Computed values

- SrHI3O9 (P21/c): BLYP (remark: it relaxed far from the starting structure) volume 17.3 Å³ per atom
- Cs2SnP2Se6 (P21/c): B3LYP (remark: it relaxed far from the starting structure) volume 39.3 Å³ per atom [measured: volume = 32.97 Å³/atom (293 K, diffraction)]
- InSb2Se4Br (C2/m): r2SCAN0 volume 28.6 Å³ per atom [measured: volume = 27.35 Å³/atom (293 K, diffraction)]
- lorándite TlAsS2: HSEsol volume 25.6 Å³ per atom [measured: volume = 25.76 Å³/atom (diffraction)]
- hexagonal Co3YB2 (P6/mmm): PBE volume 10.9 Å³ per atom [measured: volume = 11.18 Å³/atom (diffraction)]
- Yb2Ni12P7 (P-6): PBE+U volume 12.8 Å³ per atom [measured: volume = 12.36 Å³/atom (diffraction)]
- SnGeS3 (P21/c): PBE volume 28.3 Å³ per atom [measured: volume = 24.47 Å³/atom (diffraction)]
- As2O5 (P212121): revTPSS volume 12.5 Å³ per atom [measured: volume = 12.07 Å³/atom (diffraction)]
- A15 IrTi3: BEEF-vdW volume 15.8 Å³ per atom [measured: volume = 15.64 Å³/atom (diffraction)]
- monoclinic InCdCsTe3 (C2/c): HSE06 (remark: it relaxed far from the starting structure) volume 42.8 Å³ per atom [measured: volume = 39.58 Å³/atom (293 K, diffraction)]
- calcium ferrite-type strontium indate: revTPSS volume 13.4 Å³ per atom [measured: volume = 13.10 Å³/atom (diffraction)]
- RbSb (P212121): HSE06+D3 volume 39.2 Å³ per atom [measured: volume = 42.17 Å³/atom (diffraction)]
- orthorhombic KCN (potassium cyanide) (Pmmn): revTPSS volume 23.4 Å³ per atom
- Ni2TaAl (Fm-3m): PBEsol volume 13.0 Å³ per atom
- OsGe2 (C2/m): optB88-vdW volume 16.2 Å³ per atom
- monoclinic Na3AlF6 (sodium hexafluoroaluminate) (P21/c): HSE06 volume 11.8 Å³ per atom [measured: volume = 11.72 Å³/atom (diffraction)]
- hexagonal GaPtMn (P63/mmc): rVV10 volume 15.4 Å³ per atom [measured: volume = 15.08 Å³/atom (diffraction)]
- tetragonal MnGeAs2 (manganese germanium diarsenide) (I-42d): vdW-DF2 volume 25.9 Å³ per atom
- cubic Sr(NO3)2 (strontium nitrate) (Pa-3): SCAN volume 12.8 Å³ per atom [measured: volume = 13.29 Å³/atom (173 K, diffraction)]
- rhombohedral Bi (R-3m): rVV10 volume 37.4 Å³ per atom [measured: volume = 34.99 Å³/atom (4 K, diffraction)]
- monoclinic SeCl4 (selenium tetrachloride) (C2/c): PBE (remark: it relaxed far from the starting structure) volume 36.3 Å³ per atom [measured: volume = 27.18 Å³/atom (diffraction)]
- dimorphite (tetraarsenic trisulfide): revPBE+D3 volume 22.9 Å³ per atom [measured: volume = 26.08 Å³/atom (diffraction)]
- Heusler-type trimanganese silicide: LDA volume 10.4 Å³ per atom [measured: volume = 11.67 Å³/atom (diffraction)]
- trigonal Te (P3121): r2SCAN-L volume 36.9 Å³ per atom [measured: volume = 34.00 Å³/atom (diffraction)]
- orthorhombic NbCuK2S4 (Fddd): PBE+D3 volume 25.2 Å³ per atom [measured: volume = 26.50 Å³/atom (diffraction)]
- orthorhombic NiLu (Pnma): rVV10 volume 18.9 Å³ per atom
- tetragonal La5Si3 (I4/mcm): RPBE volume 28.8 Å³ per atom [measured: volume = 28.05 Å³/atom (diffraction)]
- CdEr2S4 spinel: vdW-DF2 volume 26.7 Å³ per atom [measured: volume = 24.42 Å³/atom (diffraction)]
- zircon-type YAsO4 (I41/amd): B3LYP volume 13.4 Å³ per atom [measured: volume = 12.40 Å³/atom (diffraction)]
- Sr2AlNbO6 (Fm-3m): r2SCAN0 volume 11.6 Å³ per atom
- monoclinic chromium(II) sulfide: vdW-DF3-opt2 volume 13.8 Å³ per atom [measured: CrS (P63/mmc): volume = 14.81 Å³/atom (diffraction)]
- antifluorite rubidium oxide: B3LYP volume 27.1 Å³ per atom [measured: volume = 25.52 Å³/atom (diffraction)]